Crystal & Space group & Case & Method & Remark & Result & experiment \\
\hline
AgAl$_6$ & #148 & Au atom occupying an Ag lattice site ($\mathrm{Au_{Ag}}$), 1 in 4 & PBE & - & density of electronic states g(E) within roughly 0.4 eV on either side of the Fermi level 0.378 states/eV per atom & - \\
niobium(IV) carbide & #194 & (10-10) surface plane, 16.2 Å film & PBE & - & work function Φ 3.53 eV & NbC (Fm-3m): work function = 4.02 eV (298 K) \\
Li3VO4 & Pmn21 & neutral Cu interstitial, 32-atom cell, from the pure elements & PBEsol & - & ΔE$_f$ 3.19 eV & - \\
HfSn$_3$S$_6$Se$_2$ & - & two-dimensional (2D) nanosheet & rev-vdW-DF2 & - & computed energy band gap 0.47 eV & - \\
ThAu$_2$Al$_2$ & #67 & Cd atom occupying an Au lattice site ($\mathrm{Cd_{Au}}$) (5-fold site), 1 in 12 & AM05 & doubtful: it includes the strain energy of another functional's geometry & substitution energy E$_{sub}$ 1.59 eV & - \\
Bi2Sb2S3TeSe2 & Cm & - & PBE+D3(BJ) & - & directionally averaged hole effective mass (harmonic mean) 0.288 m_e; energy of mixing ΔE$_{mix}$ (reference states: Bi$_2$Sb$_2$S$_3$Te$_3$ and Bi$_2$Sb$_2$S$_3$Se$_3$, both in space group Cm) 5.885 meV per atom & - \\
CaSnGeO5 & C2/c & - & SevenNet-0 (machine-learned potential) & - & highest Γ-point phonon frequency of the simulation cell 773.0 cm⁻¹ & - \\
CsPbBr$_2$Cl & #123 & - & HSE03 & - & computed energy band gap 2.31 eV & CsPbBr2Cl (alloy, Pnma): band gap = 2.59 eV \\
lithium tetrathiophosphate & #121 & (100) surface plane, 11.1 Å film & PW91 & - & CBM depth below vacuum 3.48 eV & - \\
MgGeN2 & P3m1 & (11-20) surface, 4.8 Å film & PBE+D3 & - & ionization potential 5.04 eV & - \\
zirconium chloride & #13 & - & r²SCAN+D3(BJ) & doubtful & average volume per atom 27.3 Å³ per atom & volume = 27.82 Å³/atom (diffraction) \\
Be$_2$Cd$_2$Se$_3$Te & #25 & - & r²SCAN+D3(BJ) & - & computed energy band gap 1.42 eV & - \\
GeSi$_3$ & #160 & neutral Si antisite on the Ge site ($\mathrm{Si_{Ge}}$), 28-atom cell, Si-rich & PBEsol & doubtful: it includes the strain energy of another functional's geometry & ΔE$_f$ 0.06 eV & - \\
CeAsS & #129 & (100) surface plane, 5.9 Å film & r2SCAN & doubtful: it includes the strain energy of another functional's geometry & surface energy 1.12 J m⁻² & - \\
PtAu & #123 & - & WC & doubtful: it includes the strain energy of another functional's geometry & alloy formation energy referenced to the Fm-3m phases of platinum and gold 81.31 meV per atom & - \\
Nb$_6$AsP$_5$ & #5 & - & revPBE & - & formation energy per atom -0.95 eV/atom & - \\
zinc-blende hafnium(IV) carbide & #216 & (110) surface plane, 3.5 Å film & PET-OMAD-S (machine-learned potential) & - & surface energy 1.96 J m⁻² & HfC (phase not stated): mean surface energy = 2.13 J/m² (1723 K, multiphase equilibrium) \\
SnPN$_3$ & #38 & neutral P-site vacancy ($\mathrm{V_{P}}$), 30-atom cell & PBE+D3 & - & computed max. energy gap near E$_F$ 0.994 eV; computed highest occupied to lowest unoccupied eigenvalue gap 0.033 eV & - \\
TiNiSi$_2$ & #31 & - & LDA & - & formation energy per atom -0.59 eV/atom & - \\
B2 IrAl & #221 & Zn atom occupying an Al lattice site ($\mathrm{Zn_{Al}}$), 1 in 16 & LAK & - & density of electronic states g(E) within roughly 0.4 eV on either side of the Fermi level 0.146 states/eV per atom & - \\
NiSi$_2$P$_3$ & - & (010) surface slab, about 11 Å thick (on the ordered crystal's own axes), with Sb for the outermost P & PBEsol & - & work function Φ 4.54 eV & - \\
HfZr$_3$C$_4$ & #221 & neutral Zr antisite on the Hf site ($\mathrm{Zr_{Hf}}$), 32-atom cell & r2SCAN & - & density of electronic states g(E) within roughly 0.4 eV on either side of the Fermi level 0.132 states/eV per atom & - \\
SrMgSe$_2$ & #166 & Br atom occupying a Se lattice site ($\mathrm{Br_{Se}}$), under -1.5% of biaxial strain in the (0001) plane ({111} on the underlying cubic axes), 7.14% Br & PBEsol & - & lattice constant a 4.063 Å; c lattice constant 20.54 Å; average nearest-neighbor distance at the 6-coordinate dopant site 3.050 Å; ΔV/V (per-atom volumes) 0.723 % & - \\
B4N3P & Cm & (010) surface, 5.4 Å film & PBEsol & - & computed minimum direct band gap 2.544 eV & - \\
LaFeSi & #129 & (100) surface plane, 6.1 Å film & vdW-DF-C09 & doubtful: it includes the strain energy of another functional's geometry & surface energy 1.69 J m⁻² & - \\
LiCoAs & #129 & neutral As-site vacancy ($\mathrm{V_{As}}$), 24-atom cell, from the pure elements & MACE-MPA-0 (machine-learned potential) & - & ΔE$_f$ 2.87 eV & - \\
CdCuS$_2$ & #156 & (11-20) surface plane, 7.6 Å film & PBE & doubtful: it includes the strain energy of another functional's geometry & surface energy 0.25 J m⁻² & - \\
HfTiNi2Sn2 & Pmn21 & (110) surface, 7.6 Å film & PBE & - & work function Φ 4.00 eV & - \\
Ti$_2$SnGeO$_8$ & #71 & - & MACE-MPA-0 (machine-learned potential) & - & bulk elastic modulus 187 GPa & - \\
In$_9$Al$_2$GaN$_{12}$ & #157 & - & PBEsol & - & energy of mixing ΔE$_{mix}$ (reference states: In$_3$AlN$_4$ and In$_3$GaN$_4$, both in space group P3m1) -0.539 meV per atom & - \\
HfPtSe$_4$ & #164 & - & r²SCAN+D3(BJ) & doubtful: the average over energy may be far from the value at the Fermi level itself, and can even change the other way & density of electronic states g(E) within roughly 0.4 eV on either side of the Fermi level 0.072 states/eV per atom & - \\
MgZnO$_2$ & #65 & - & PW91 & - & average volume per atom 12.9 Å³ per atom & - \\